First-principles data

PBEsol, at 300 K with vibrations, on the crystal relaxed again in that predicts that Ti2GaN (P63/mmc) has a cell volume per atom of 13 A^3/atom.
DFT-r2SCAN predicts that Eu$_3$Fe$_5$O$_{12}$ (Ia$\bar{3}$d) has an elastic modulus C$_{33}$ of 254 GPa, an elastic modulus C$_{44}$ of 68.5 GPa and an elastic modulus C$_{66}$ of 68.5 GPa. As measured, Eu3Fe5O12 (Ia-3d) has a C44 of 76.2 GPa (garnet).
r²SCAN0 gives scheelite LiYF$_4$ (remark: without LO-TO splitting) a highest phonon wavenumber at q = 0 (without LO–TO splitting) of 476 1/cm. In the lab, it shows a highest zone-centre phonon of 447 cm⁻¹ (Raman).
r²SCAN with independent particles and HSE06's gap, where absorption reaches 1 per μm gives Na2Zn3(SeO3)4 (C2/c) (on the r2SCAN structure) (remark: by direct transitions alone, 0.15 eV above the indirect gap) a calculated optical bandgap (E$_g$^opt) of 5.26 eV.
HSE06+D3 gives Pb$_3$BiV$_3$O$_{12}$ (Cc) a calculated E$_g$^dir of 3.89 eV.
vdW-DF-cx predicts that C14 TaFe$_2$ has a μ$_{spin}$(Ta) of 0.08 μB and a μ$_{spin}$(Fe) of 0.93 μB.
QSGW with the vertex gives orpiment (As2S3) (P21/c) (on the r2SCAN+rVV10 structure) a calculated E$_g$^dir of 3.36 eV. Experimentally, As2S3 (phase not stated) has a smallest direct gap of 2.9 eV (single crystal, optical absorption and reflectivity).
DFT-HSE06 gives scheelite-type BaWO$_4$ (I4$_1$/a) a static dielectric constant κ of 9. In the lab, BaWO4 (I41/a) shows a static permittivity of 8.4 (powder, microwave permittivity measurement).
BLYP predicts that Sr (Fm$\bar{3}$m) has an elastic modulus C$_{33}$ of 13.6 GPa, an elastic modulus C$_{44}$ of 12.8 GPa and an elastic modulus C$_{66}$ of 12.8 GPa. Experiment gives it a C44 of 9.9 GPa (from measured phonon spectra).
DFT-r2SCAN gives NaV$_2$O$_4$ (C2/c) a cell volume per atom of 12 A^3/atom. When it is measured, the volume is 11.58 Å³/atom (293 K, diffraction).
DFT-HSE06 gives cubic InAs (F$\bar{4}$3m) a ΔE$_f$ of -0.3 eV/atom. Measurements on InAs (F-43m) find a formation enthalpy of -57.74 kJ/mol (298 K).
DFT-PBEsol gives RbFeMo$_2$O$_8$ (P$\bar{3}$m1) (remark: the highest of several in any direction) a LO(Γ) frequency of 951 1/cm.
LAK gives Cs$_2$W$_3$O$_9$(TeO$_3$) (P6$_3$) a lattice parameter a of 7.374 Å and a c lattice constant of 12.619 Å. Experiment gives Cs2W3O9(TeO3) (P63) a = 7.328, c = 12.408 Å (296 K, diffraction).
DFT-r2SCAN predicts that Al$_2$SiO$_4$(OH)$_2$ (Pnma) has a cell volume per atom of 8 A^3/atom.
optB88-vdW predicts that Mn$_2$SiO$_4$ (Pnma) has a bulk elastic modulus of 122 GPa. Experiment gives Mn2SiO4 (Pnma) a bulk modulus of 127.88 GPa (olivine, single crystal, 298 K, isothermal, Hill average of single-crystal constants, resonance).
revTPSS gives MnAl$_2$O$_4$ spinel (Fd$\bar{3}$m) a bulk elastic modulus of 190 GPa. Measurements on it find a bulk modulus of 200 GPa (single crystal, Brillouin scattering).
BLYP predicts that ScCu2 (I4/mmm) has a lattice parameter a of 3.389 Å and a c lattice constant of 8.352 Å.
SCAN predicts that Hf$_2$InC MAX phase has a cell volume per atom of 17 A^3/atom.
HSEsol gives TiRh3 (Pm-3m) a Debye characteristic temperature of 539 K. In experiments on it, the Debye temperature is 526 K (calorimetric).
DFT-PBE gives BaMgF$_4$ (Cmc2$_1$) a static dielectric constant κ of 13. In the lab, BaMgF4 (Cmc21) shows a static permittivity of 10 (film).
rev-vdW-DF2 predicts that diamond-cubic Ge has a shear modulus (isotropic average) of 46.1 GPa, an effective isotropic Young modulus Y of 111 GPa, a ν (polycrystalline) of 0.199, an elastic modulus C$_{11}$ of 106 GPa, an elastic modulus C$_{12}$ of 38.8 GPa and an elastic modulus C$_{13}$ of 38.8 GPa. As measured, Ge (Fd-3m) has a shear modulus of 54.8 GPa, a Young's modulus of 136 GPa (diamond, isotropic polycrystal average), a Poisson's ratio of 0.27 (diamond, 300 K), a C11 of 128.9 GPa (single crystal, 300 K) and a C12 of 47.9 GPa (diamond, single crystal).
DFT (LDA) gives KV4O10 (Cmcm) a total magnetic moment per atom of 0.0 Bohr magnetons per atom.
PBE+U predicts that beta-MnS (F-43m) has a ΔE$_f$ of -1.0 eV/atom. Measurements on it find a formation enthalpy of -47.6 kcal/mol, or -1.03 eV/atom (β, sphalerite, 298 K).
DFT-PBE gives rock-salt EuS (Fm$\bar{3}$m) a μ$_{spin}$(Eu) of 6.72 μB.